Computed values

ClF5Fe2 [Imm2], element: Fe; r2SCAN+U+V (U and V by linear response); highest r2SCAN+U+V on-site magnetic moment: 4.06 μB
KMn2O4 [C2/c]; r2SCAN+U; magnetic moment per atom: 0.00 μB per atom
lithium uranate (Li2UO4) [Pbam]; r2SCAN; ΔHf: -2.90 eV per atom; vs measured: Li2UO4 (Pnma): formation enthalpy -1967.4 kJ/mol, or -2.913 eV/atom (298.15 K, solution calorimetry)
Ga3PSe3 [Cm]; HSE06; mean atomic volume: 23.6 Å³ per atom
B4MnV [P6/mmm]; r2SCAN; magnetic moment per atom: 0.00 μB per atom
Au2Si2Sr [I4/mmm]; PBE; mean atomic volume: 20.2 Å³ per atom; vs measured: volume 19.36 Å³/atom (diffraction)
Cs4Mg2MoP4 [P-42m]; r2SCAN; mean atomic volume: 32.0 Å³ per atom
lithium zirconium nitride (Li2ZrN2) [P-3m1]; an optimally tuned hybrid (PBE-based); tuned short-range Hartree–Fock exchange fraction: 17.1 %; spread of the WF selected for tuning: 1.84 Å²
NO3Cl [P212121]; r2SCAN+D4; mean atomic volume: 15.5 Å³ per atom
Ag2KPS4 [I-42m]; r2SCAN+rVV10; mean atomic volume: 22.1 Å³ per atom; vs measured: volume 22.56 Å³/atom (diffraction)
Cl2Hf3N4Ti2 [P-3m1]; PBE; mean atomic volume: 14.3 Å³ per atom
MgVO2 [P-1], no spin; r2SCAN; calculated smallest valence-to-conduction band separation at the same k-point: 0.41 eV